Computed values

Cu₂ZnSiTeS₃ [P1] was studied in r²SCAN, where its density equals 4.65 g/cm³, its energy above competing phases equals 48 meV/atom and its cohesive energy equals 3.65 eV/atom.
Within r²SCAN, the (001) surface of NaMnTiTe4 [Pm] is found to have a surface energy of 0.20 J/m².
Within r²SCAN, Zn₂OS [I4̄2d] is found to have a lattice thermal conductivity along a at 300 K by the Boltzmann equation in r2SCAN of 20.62 W/(m K), a lattice thermal conductivity along b at 300 K by the Boltzmann equation in r2SCAN of 20.62 W/(m K), a lattice thermal conductivity along c at 300 K by the Boltzmann equation in r2SCAN of 22.01 W/(m K), a free path beyond which half of the heat is carried at 300 K by the Boltzmann equation in r2SCAN of 183.2 nm, a mean lattice thermal conductivity with one isotope of each element at 300 K by the Boltzmann equation in r2SCAN of 22.34 W/(m K) and a share of the heat-carrying phonons' scattering that is by four-phonon collisions at 300 K by the Boltzmann equation in r2SCAN of 11.5 %.
Be4WO7 [F-43m] was studied in Boltzmann equation in r²SCAN, where its share of the lattice thermal conductivity that is tunnelling between modes at 300 K by the Boltzmann equation in r2SCAN equals 1.43 %, its ratio of the best direction's lattice thermal conductivity to the worst's at 300 K by the Boltzmann equation in r2SCAN equals 1.00, its lattice thermal conductivity in its worst direction at 300 K by the Boltzmann equation in r2SCAN equals 41.99 W/(m K), its mean width of the phonons, as a share of their frequency, at 300 K by the Boltzmann equation in r2SCAN equals 0.57 % and its mean lattice thermal conductivity in r2SCAN at 300 K equals 41.99 W/(m K).
Ag₂GaAlO₄ [P3̄m1] was studied in HSE, where its lattice thermal conductivity along a at 300 K by the Boltzmann equation in HSE06 equals 25.87 W/(m K), its lattice thermal conductivity along b at 300 K by the Boltzmann equation in HSE06 equals 25.87 W/(m K), its lattice thermal conductivity along c at 300 K by the Boltzmann equation in HSE06 equals 26.05 W/(m K), its free path beyond which half of the heat is carried at 300 K by the Boltzmann equation in HSE06 equals 41.0 nm, its mean lattice thermal conductivity with one isotope of each element at 300 K by the Boltzmann equation in HSE06 equals 26.36 W/(m K) and its share of the heat-carrying phonons' scattering that is by four-phonon collisions at 300 K by the Boltzmann equation in HSE06 equals 12.1 %.
Within r²SCAN+rVV10, Y₂N (101̄7) [R3̄m] is found to have a work function of 2.95 eV.
Within Meep, on r²SCAN, Ru₃Si [Fm3̄m] is found to have a wire-grid extinction ratio at 193 nm of 19.4 dB and a wire-grid transmittance at 193 nm of 30 %.
Within r²SCAN, at 300 K with vibrations, NaNb₃O₈ [P2₁/c] is found to have a volume at 300 K with vibrations by r2SCAN of 12.34 Å³ per atom. In the lab, NaNb3O8 (Pmmn) shows a volume of 14.05 Å³/atom (diffraction).